Simulation summary

GaBP2 (P3m1), +1% biaxial strain in the (0001) plane; HSE06@PBE; calculated electronic band gap: 1.1 eV
PbNb2O6 (P-31m); HSE06@PBE; calculated electronic band gap: 3.5 eV
NiB (Cmcm), at 12 GPa; DFT-LDA; calculated electronic band gap: 0.0 eV; vs expt.: NiB (Cmcm) at ambient pressure: band gap 0 eV (metallic, no gap)
AlTiC2 (R-3m); PW91; calculated electronic band gap: 0.0 eV
GaBAs2 (P-4m2), +2.4% biaxial strain in the (001) plane, other dimensions held; DFT-LDA; calculated electronic band gap: 0.6 eV
NiAgCu2 (I4/mmm); GGA-PBEsol; calculated electronic band gap: 0.0 eV
ordered LiAl0.5Ga0.5Te2 (I-4); HSE06 hybrid DFT; calculated electronic band gap: 2.5 eV
LiI (Fm-3m), -2% uniaxial strain along [001]; GGA-PBE; calculated electronic band gap: 4.1 eV; vs expt.: unstrained LiI (Fm-3m): band gap 5.9 eV
rocksalt NaBr (Fm-3m); TPSS; calculated electronic band gap: 4.4 eV; vs expt.: band gap 7.5 eV (NaCl structure, approximate value)
delafossite AgInO2 (R-3m), +1% biaxial strain in the (0001) plane, other dimensions held; GGA-PBEsol; calculated electronic band gap: 0.3 eV; vs expt.: unstrained AgInO2 (3-layer polytype, R-3m): band gap 2.1 eV (powder, diffuse reflectance)
hexagonal diamond Si (P63/mmc), +1.5% uniaxial strain along [11-20]; GGA-PBE; calculated electronic band gap: 0.2 eV; vs expt.: unstrained Si (4-layer polytype, P63/mmc): band gap 1.2 eV (optical transmission)
zincblende ZnSe, -1% biaxial strain in the (111) plane; HSEsol; calculated electronic band gap: 2.4 eV; vs expt.: unstrained ZnSe (F-43m): band gap 2.7 eV (bulk)
rocksalt PbTe; HSE06 hybrid DFT; calculated electronic band gap: 1.1 eV; vs expt.: band gap 0.31 eV (rock salt, 300 K)
GaAlBAs3 (P3m1), +3% biaxial strain in the (11-20) plane; HSE03; calculated electronic band gap: 0.5 eV
W (Im-3m), -3% biaxial strain in the (001) plane; GGA-PBE; calculated electronic band gap: 0.0 eV; vs expt.: unstrained W (Im-3m): band gap 0 eV (a metal, no gap)
ordered CdS0.5Se0.5 (P-6m2); GGA-PBE (remark: doubtful: the gap is so narrow that the bands may be crossed or inverted); calculated electronic band gap: 0.0 eV
zircon-type LuAsO4; HSE06@PBE; calculated electronic band gap: 5.7 eV
cubic ZnTe, at 0.5 GPa; WC; calculated electronic band gap: 1.2 eV; vs expt.: ZnTe (F-43m) at ambient pressure: band gap 2.26 eV (bulk)
vacancy-ordered double perovskite Rb2SnCl6; GW (G0W0@PBE); calculated electronic band gap: 5.1 eV; vs expt.: optical gap 4.42 eV (powder, diffuse reflectance)
layered LiCoO2 (R-3m), at 6 GPa; GGA-PBEsol (remark: doubtful); calculated electronic band gap: 1.1 eV
rocksalt CaO (Fm-3m), -1.5% uniaxial strain along [001]; GGA-PBEsol; calculated electronic band gap: 3.5 eV; vs expt.: unstrained CaO (NaCl type, Fm-3m): band gap 7.0 eV (approximate value)
InAl2P3 (P3m1); GW (G0W0@LDA); calculated electronic band gap: 1.9 eV
ordered Mg0.5Zn0.5O (R-3m); rSCAN; calculated electronic band gap: 3.4 eV; vs expt.: Mg0.5Zn0.5O (alloy, P63mc): band gap 4.5 eV (film)
ordered Ba0.75Sr0.25F2 (Pm-3m); PBE0@PBE; calculated electronic band gap: 9.4 eV